Simulation summary

trimanganese silicide (space group Pm3̄m)
functional: r²SCAN
density of states within about 0.2 eV of the Fermi energy: 0.761 states/eV per atom
average electron speed at the Fermi level: 1.998 10⁵ m/s
spin polarization ratio near the Fermi energy: -11.38 %
polycrystalline shear modulus in the Voigt-Reuss-Hill approximation: 95.40 GPa
Young's modulus (Voigt–Reuss–Hill average): 190.4 GPa
elastic stiffness constant C11: 141.3 GPa

Cu₃TeS₃F (space group R3m)
functional: PBEsol+D3
harmonic average of the effective mass of holes over crystal directions: 0.625 mₑ

BaPdPt2O6 (space group Cmmm), on the lattice of SrPdPt2O6
functional: SCAN+rVV10
density of states within about 0.2 eV of the Fermi energy: 0.129 states/eV per atom

Co₂PdPtFe₈ (space group C2/m)
functional: HSE12s
density of states within about 0.4 eV of the Fermi energy: 0.396 states/eV per atom
spin polarization ratio near the Fermi energy: -40.49 %
largest atomic spin magnetic moment: 3.345 μ_B

Co₂Cu₂In₂BiSb (space group P1), ordered P1 structure with 50% unlike-atom pairs
functional: r2SCAN+rVV10
density of states within about 0.4 eV of the Fermi energy: 0.544 states/eV per atom

BaPr₂Sc₂O₇ (space group I4/mmm)
functional: PBEsol
formation energy per atom: -3.41 eV per atom

stannite copper zinc germanium selenide, biaxial ε_∥ = -1%, (100) plane
functional: r²SCAN
total energy per atom referenced to zero strain: 1.149 meV per atom
avg. in-plane stress (+ = tension): -0.853 GPa

Pb₂MgZnS₄ (space group Pmmm)
functional: BLYP
density of states within about 0.2 eV of the Fermi energy: 0.140 states/eV per atom

CuInSiTe₄ (space group I4̄)
functional: PBEsol
harmonic average of the effective mass of holes over crystal directions: 0.210 mₑ
polycrystalline shear modulus in the Voigt-Reuss-Hill approximation: 16.46 GPa
Young's modulus (Voigt–Reuss–Hill average): 42.06 GPa
elastic stiffness constant C11: 49.90 GPa
elastic stiffness constant C12: 16.80 GPa

Hf₂MoMn₃ (space group R3̄m)
functional: optPBE-vdW
net magnetic moment μ: 0.45 μB per atom

BeK₂SiTeSe₃ (space group P1)
functional: BEEF-vdW
harmonic average of the effective mass of holes over crystal directions: 0.642 mₑ

PdCu5 (space group P-62m)
functional: BLYP
formation energy per atom: -0.05 eV per atom

delafossite ScCuO2 (space group R-3m), +3% biaxial strain in the (0001) plane
functional: rigid-ion Morse (force field)
cell volume per atom: 13.4 Å³ per atom
experiment: unstrained ScCuO2 (R-3m): volume = 12.75 Å³/atom (diffraction)

Ti₆PdPt (space group Pm3̄)
functional: revTPSS
density of states within about 0.2 eV of the Fermi energy: 1.262 states/eV per atom

Ti₃MoIn₂ (space group Cmmm)
functional: PBEsol
density of states within about 0.2 eV of the Fermi energy: 0.464 states/eV per atom
polycrystalline shear modulus in the Voigt-Reuss-Hill approximation: 57.66 GPa
Young's modulus (Voigt–Reuss–Hill average): 150.7 GPa
ν (Hill average): 0.307
isotropic aggregate V_P: 5.256 km s⁻¹
S-wave velocity of the polycrystalline material: 2.776 km s⁻¹

MgHg7O8 (space group Cm)
functional: PBEsol
remark: doubtful
harmonic average of the effective mass of holes over crystal directions: 1.774 mₑ

Ac₂SeTeF₂ (space group P3̄m1)
functional: PBEsol
m_e*: 0.30 mₑ

Cu4O3 (space group I41/amd), -2.4% biaxial strain in the (110) plane, other dimensions held
functional: PBEsol+DMFT
maximum PM-phase persistent d-shell moment: 0.822 μ_B
maximum instantaneous local moment of a d shell: 0.937 μ_B

Ir₂PtPd (space group P4/mmm)
functional: rVV10
bulk modulus B_0: 255 GPa

TlNiAlF₆ (space group P312), biaxial ε_∥ = +3.6%, (0001) plane
functional: PBEsol+DMFT
maximum PM-phase persistent d-shell moment: 1.941 μ_B
maximum instantaneous local moment of a d shell: 1.956 μ_B

Ca₂NbN₃ (space group C2/c), (010)-plane biaxial strain: -3%, cell clamped out of plane
functional: SevenNet-l3i5+D3(BJ) (machine-learned potential)
total energy per atom referenced to zero strain: 18.74 meV per atom
avg. in-plane stress (+ = tension): -6.940 GPa

Mg2SnSe4 (space group Fd-3m)
functional: SCAN0
computed smallest valence-to-conduction band gap at the same k-point: 1.271 eV

XeF4 (space group I4/m), at 2 GPa
functional: r2SCAN+D3(BJ)
frequency of the lowest Γ-point optical mode (negative values denote imaginary frequencies): 167.7 cm⁻¹

Nb₂Mo₂CN₃ (space group P3m1)
functional: optB88-vdW
cell volume per atom: 10.9 Å³ per atom